DFT results

* ordered Mo₀.₂₅W₀.₇₅ (Ama2): r2SCAN formation energy per atom 0.10 eV per atom
* ZnSiN₂ (P3m1), -1% uniaxial deformation along [0001]: PBEsol cell volume per atom 10.4 Å^3/atom
* ScCoSi (Pnma): PBE maximum local spin moment 0.000 μB
* O'3-NaNiO₂ (C2/m), (001) biaxial strain, ε = -3.6%: r2SCAN lattice parameter a 5.133 Å, b-axis length 2.727 Å, c lattice constant 5.617 Å, ρ_calc 5.089 g/cm^3, mean nearest-neighbor separation 1.979 Å, minimum distance from O to its nearest neighbors 1.878 Å [experiment: NaNiO2 (C2/m): a = 5.319, b = 2.845, c = 5.583 Å (Rietveld refinement of powder X-ray and neutron diffraction, on the paper's own axes); unstrained NaNiO2 (monoclinic low-temperature form, C2/m): density = 4.72 g/cm³]
* ordered MnS₀.₅Se₀.₅ (R3̄m): PET-OMat-S (machine-learned potential) cell volume per atom 17.5 Å^3/atom
* Cs2Fe4GeO9 (C2): PBE+U lattice parameter a 9.614 Å, b-axis length 13.61 Å, c lattice constant 6.088 Å, β (conventional cell) 122.5 deg
* Co₁₅Al₄ (P4/mmm): SevenNet-l3i5 (machine-learned potential) lowest zone-center optical phonon frequency (negative if imaginary) 61.61 cm⁻¹
* Ni₇Al₂Ge₂ (P6̄m2): PBEsol lattice parameter a 3.936 Å, c lattice constant 9.799 Å, ρ_calc 7.707 g/cm^3, mean nearest-neighbor separation 2.349 Å, minimum distance from Ni to its nearest neighbors 2.272 Å, longest Ni bond length in the first coordination shell 2.649 Å
* ordered PbS₀.₅Se₀.₅ (C2/m): r2SCAN calculated E_gap 0.69 eV [experiment: PbS0.5Se0.5 (alloy, Fm-3m): band gap = 0.33 eV (300 K)]
* YGaAl₂N₄ (P4̄2m), at the lattice parameters of InGaAl₂N₄: HSE06 calculated E_gap 3.30 eV
* Cu2ZnPbS4 (Pmn21): PET-OMAD-S (machine-learned potential) Debye temperature from elastic wave velocities 249.0 K
* Al6N3PAs2 (Cm): PBEsol lattice parameter a 13.17 Å, b-axis length 3.505 Å, c lattice constant 8.219 Å, ρ_calc 3.494 g/cm^3, mean nearest-neighbor separation 2.036 Å, β (conventional cell) 105.5 deg
* Sr2TiNbO6 (P4/mmm): LAK electronic DOS in a window of about ±0.2 eV centered on the Fermi energy 0.209 states/eV per atom
* PbGeSb₂TeSe₄ (Cm): revTPSS calculated direct band gap 0.403 eV
* Ti₆PtPd (P4/mmm): PBE ρ_calc 7.486 g/cm^3, mean nearest-neighbor separation 2.824 Å, lattice parameter a 4.081 Å, c lattice constant 7.841 Å, Ti-site bond length averaged over the 12 nearest neighbours 2.848 Å
* MgGeO3 (C2/m), -0.75% uniaxial strain along [100]: PET-MAD-S 1.6 (machine-learned potential) cell volume per atom 10.8 Å^3/atom [experiment: unstrained MgGeO3 (C2/c): volume = 10.88 Å³/atom (293 K, diffraction)]